DFT results

With r2SCAN meta-GGA, we obtain for TiSrF₆ (space group R-3m, #166) (-1.5% biaxial strain in the (0001) plane) (remark: without LO-TO splitting) an ω_max(Γ) of 643 1/cm.

Calculations on InAg₅ (space group P-62m, #189) with AM05 (remark: without LO-TO splitting) yield an ω_max(Γ) of 185 1/cm.

With PET-MAD-S 1.6 (machine-learned potential), we obtain for Pt5Pd3 (space group R-3m) (remark: without LO-TO splitting) an ω_max(Γ) of 220 1/cm.

Calculations on alpha-cristobalite SiO₂ (space group P4₁2₁2, #92) (+1% biaxial strain in the (110) plane) with DFT (PBEsol) (remark: without LO-TO splitting) yield an ω_max(Γ) of 1183 1/cm. In experiments on unstrained SiO2 (P41212), the highest zone-centre phonon is 1196 cm⁻¹ (powder, infrared spectroscopy).

Calculations on PbZnCu₂S₂Se₂ (space group Fmm2, #42) (on the lattice of Cu2ZnGeS2Se2) with DFT (PBEsol) (remark: without LO-TO splitting) yield an ω_max(Γ) of 351 1/cm.

Calculations on ZrAg₂RbKTe₄ (space group P2, #3) with DFT (PBEsol) (remark: without LO-TO splitting) yield an ω_max(Γ) of 232 1/cm.

Calculations on FeAsF₆ (space group R-3, #148) with DFT (PBEsol) (remark: not the ground state; without LO-TO splitting) yield an ω_max(Γ) of 538 1/cm.

With r2SCAN meta-GGA, we obtain for beta-ZrBaF₆ (+1.5% biaxial strain in the (001) plane) (remark: without LO-TO splitting) an ω_max(Γ) of 552 1/cm.

With PET-MAD-S 1.6 (machine-learned potential), we obtain for Co₃Si (space group P6₃/mmc, #194) (remark: without LO-TO splitting) an ω_max(Γ) of 387 1/cm.

With r2SCAN meta-GGA, we obtain for K₂TeCl₄I₂ (space group I4/mmm, #139) (at 4.5 GPa) (remark: without LO-TO splitting) an ω_max(Γ) of 310 1/cm.

With DFT (PBEsol), we obtain for Li₃Fr₂Cl₅ (space group C2/m, #12) (remark: without LO-TO splitting) an ω_max(Γ) of 384 1/cm.

Calculations on LaHF₂ (space group R3m, #160) with PET-MAD-S 1.6+D3(BJ) (machine-learned potential) (remark: doubtful: it relaxed to a cell whose proportions differ from the given one's by over 8%; without LO-TO splitting) yield an ω_max(Γ) of 1210 1/cm.

With optPBE-vdW, we obtain for Pd₂PtMg (space group P4/mmm, #123) (+2% biaxial strain in the (001) plane, other dimensions held) (remark: without LO-TO splitting) an ω_max(Γ) of 230 1/cm.

With DFT (PBEsol), we obtain for Cd₃Mg₂S₅ (space group R3m, #160) (at 1 GPa) (remark: without LO-TO splitting) an ω_max(Γ) of 391 1/cm.

With DFT (PBEsol), we obtain for AlBP₂ (space group R3m, #160) (at 4 GPa) (remark: without LO-TO splitting) an ω_max(Γ) of 725 1/cm.

With r2SCAN meta-GGA, we obtain for Rb₂TeBr₄I₂ (space group C2/m, #12) (remark: without LO-TO splitting) an ω_max(Γ) of 184 1/cm.

Calculations on AgLi₂SbS₄ (space group I-42m, #121) (on the lattice of Li2AgAsS4) with DFT (PBEsol) (remark: without LO-TO splitting) yield an ω_max(Γ) of 456 1/cm.

Calculations on ZnZrSc₂ (space group P4/mmm, #123) with HSE06 hybrid DFT (remark: without LO-TO splitting) yield an ω_max(Γ) of 197 1/cm.

With r²SCAN+D3(BJ), we obtain for Zr₃S₅Te (space group P3m1, #156) (+3% uniaxial strain along [11-20], other dimensions held) (remark: without LO-TO splitting) an ω_max(Γ) of 331 1/cm.

With DFT (PBEsol), we obtain for Au₄Sr₄As₃P (space group Imm2, #44) (-1% biaxial strain in the (001) plane) (remark: without LO-TO splitting) an ω_max(Γ) of 308 1/cm.

Calculations on Y₂GaInN₄ (space group R3m, #160) (+1.2% uniaxial strain along [11-20]) with DFT (PBEsol) (remark: without LO-TO splitting) yield an ω_max(Γ) of 643 1/cm.

Calculations on KBrCl₂ (space group R-3m, #166) with PET-MAD-S 1.6 (machine-learned potential) (remark: without LO-TO splitting) yield an ω_max(Γ) of 269 1/cm.

Calculations on D019 Co₃W (-2% biaxial strain in the (0001) plane) with PET-OMat-S (machine-learned potential) (remark: without LO-TO splitting) yield an ω_max(Γ) of 324 1/cm.

Calculations on GaAlN₂ (space group R3m, #160) (+1.6% biaxial strain in the (0001) plane, other dimensions held) with DFT (PBEsol) (remark: without LO-TO splitting) yield an ω_max(Γ) of 755 1/cm.

With HSE06 hybrid DFT, we obtain for L10 CuAu (space group P4/mmm, #123) (remark: without LO-TO splitting) an ω_max(Γ) of 184 1/cm.

With MACE-MPA-0 (machine-learned potential), we obtain for WMo₂Nb₃B₆ (space group C2, #5) (remark: without LO-TO splitting) an ω_max(Γ) of 644 1/cm.

Calculations on AlZnCuTi (space group Pmmm, #47) with HSE06 hybrid DFT (remark: doubtful: it relaxed to a cell whose proportions differ from the given one's by over 8%; without LO-TO splitting) yield an ω_max(Γ) of 380 1/cm.

Calculations on Ag₃CaSi₂ (space group P6/mmm, #191) with PET-OMat-S (machine-learned potential) (remark: without LO-TO splitting) yield an ω_max(Γ) of 256 1/cm.

With MACE-MPA-0+D3(BJ) (machine-learned potential), we obtain for Ag2Al2S3Se (space group C2) (remark: without LO-TO splitting) an ω_max(Γ) of 435 1/cm.

With MACE-MPA-0+D3(BJ) (machine-learned potential), we obtain for Na2LiSb (space group F-43m) (remark: without LO-TO splitting) an ω_max(Γ) of 272 1/cm.

With SevenNet-0 (machine-learned potential), we obtain for Ga₂PdHf (space group P4/mmm, #123) (remark: without LO-TO splitting) an ω_max(Γ) of 162 1/cm.

Calculations on Pd₃W (space group I4/mmm, #139) (on the lattice of NbPd3) with HSE06 hybrid DFT (remark: without LO-TO splitting) yield an ω_max(Γ) of 214 1/cm.